Computed values

Task: estimate the r²SCAN+D4 result for SrCdZnAs<sub>2</sub> (P3m1, #156).
Answer: cell volume per atom 24 Å3/atom

Task: estimate the GFN1-xTB (tight binding) result for ordered In<sub>0.2</sub>Ga<sub>0.8</sub>As (Imm2, #44) (+2% equibiaxial strain in (001)).
Answer: cell volume per atom 25 Å3/atom

Q: What does PBE+D3(BJ) give for LiTi<sub>3</sub>Se<sub>6</sub> (P-3m1, #164)?
A: The cell volume per atom is 19 Å3/atom.

Q: What does GGA-PBE give for Ba<sub>2</sub>OI<sub>2</sub> (Cmmm, #65) ([010] axis strained uniaxially by +1%)?
A: The cell volume per atom is 36 Å3/atom.

Task: estimate the GGA-PBE result for KCo<sub>2</sub>Se<sub>2</sub> (I4/mmm, #139) (P = 1.5 GPa).
Answer: cell volume per atom 19 Å3/atom

Task: estimate the GGA-PBEsol result for B2 AlPd (Pm-3m).
Answer: cell volume per atom 14 Å3/atom

Q: What does GGA-PBE give for aluminum niobate (P-4m2, #115)?
A: The cell volume per atom is 10 Å3/atom.

Q: What does GGA-PBEsol give for Y<sub>2</sub>Zn<sub>3</sub>Sb<sub>4</sub> (P-43m, #215) (P = 1 GPa)?
A: The cell volume per atom is 31 Å3/atom.

Task: estimate the r²SCAN result for Ag<sub>2</sub>Cu<sub>3</sub>NiIn<sub>2</sub> (R3m, #160) (P = 3 GPa).
Answer: cell volume per atom 15 Å3/atom

Q: What does MACE-MPA-0 (machine-learned potential) give for CoAg (Pmma, #51)?
A: The cell volume per atom is 15 Å3/atom.

Task: estimate the GGA-PBE result for ZrTi<sub>3</sub>Si<sub>3</sub>Ge (Pm, #6) (+1.6% equibiaxial strain in (001)).
Answer: cell volume per atom 16 Å3/atom

Task: estimate the GGA-PBEsol result for Ba<sub>3</sub>SrNb<sub>2</sub>O<sub>9</sub> (P-3m1, #164).
Answer: cell volume per atom 16 Å3/atom
Measurements on Ba3SrNb2O9 (P63/mmc) find a volume of 16.33 Å³/atom (diffraction).

Q: What does PET-MAD-S 1.6+D3(BJ) (machine-learned potential) give for In2AlP2Sb (Imm2) (-1% uniaxial strain along [001])?
A: The cell volume per atom is 26 Å3/atom.

Q: What does LDA give for In<sub>3</sub>AlN<sub>3</sub>As (Pmmm, #47)?
A: The cell volume per atom is 14 Å3/atom.

Q: What does PET-MAD-S 1.6 (machine-learned potential) give for ZrMoCN (P-3m1, #164)?
A: The cell volume per atom is 12 Å3/atom.

Q: What does PET-MAD-S 1.6 (machine-learned potential) give for PbSnO<sub>2</sub> (R3m, #160)?
A: The cell volume per atom is 19 Å3/atom.

Task: estimate the GFN1-xTB (tight binding) result for ordered Ga<sub>0.4</sub>Al<sub>0.6</sub>As (I-4m2, #119) (+1.6% equibiaxial strain in (001)).
Answer: cell volume per atom 23 Å3/atom

Task: estimate the PET-OMat-S (machine-learned potential) result for CrWN2 (P-3m1).
Answer: cell volume per atom 9 Å3/atom

Task: estimate the MACE-MPA-0 (machine-learned potential) result for AuInO<sub>2</sub> (R-3m, #166).
Answer: cell volume per atom 16 Å3/atom

Q: What does GGA-PBE give for V<sub>2</sub>Fe<sub>3</sub>C<sub>2</sub> (C2/c, #15)?
A: The cell volume per atom is 9 Å3/atom.

Q: What does PET-OMat-S (machine-learned potential) give for NiTi<sub>2</sub>S<sub>4</sub> (C2/m, #12)?
A: The cell volume per atom is 16 Å3/atom.

Q: What does GGA-PBEsol give for AgCu<sub>2</sub>Al<sub>3</sub> (P2/m, #10)?
A: The cell volume per atom is 14 Å3/atom.

Task: estimate the GGA-PBE result for LiZn<sub>3</sub>B (P6/mmm, #191) (P = 12 GPa).
Answer: cell volume per atom 12 Å3/atom

Q: What does GGA-PBEsol give for ordered Cd<sub>0.25</sub>Zn<sub>0.75</sub>O (Cm, #8) (+2% equibiaxial strain in (100))?
A: The cell volume per atom is 13 Å3/atom.